Calculated properties

r2SCAN predicts that H in an interstitial position (Hᵢ) in ScPd₁₅Cu₄ (P4/mmm) has a binding energy E_b of one inserted H atom of 0.11 eV, a volume occupied by a single inserted H atom of 2.8 Å3 and a ΔM_tot of the cell on adding one H atom of 0.00 μB.
r2SCAN predicts that the (110) surface of La3Bi5O12 (I-43m) has an ionization energy of 4.82 eV.
r²SCANh gives half-Heusler ZrPdSn a calculated energy gap of 0.89 eV.
HSE06 predicts that La₃Ga₅ZrO₁₄ (P321) has an atomic volume of 13.4 Å³/atom.
r²SCAN+rVV10, averaged at 300 K gives SrBiO₂Cl (Cmcm) a direction-averaged hole mass of 2.52 m0.
r2SCAN gives the (041) surface plane of CaY₂Ge₄O₁₂ (Cmme) a surface energy per unit area of 1.26 J/m2.
r²SCAN+rVV10 gives In2GeTe (R-3m) a shear modulus μ of 15 GPa and a modulus of elasticity of 38 GPa.
r2SCAN gives CaRh₆SiSb₃ (P6̄m2) an enthalpy of formation of -0.71 eV per atom.
G0W0@r²SCAN gives BaTe₃ (P4̄2₁m) a calculated E_g^QP (G₀W₀) of 1.66 eV.
RPBE gives the (100) surface plane of Zr₄PSe₅ (C2/m) a DFT-RPBE adsorption energy E_ads of N of 1.09 eV.
r2SCAN gives Cu₂CoO₅ (C2/c) a bulk elastic modulus of 187 GPa.
r2SCAN predicts that Chevrel-phase Mo₃Se₄ has an atomic volume of 22.2 Å³/atom. When it is measured, the volume is 21.06 Å³/atom (diffraction).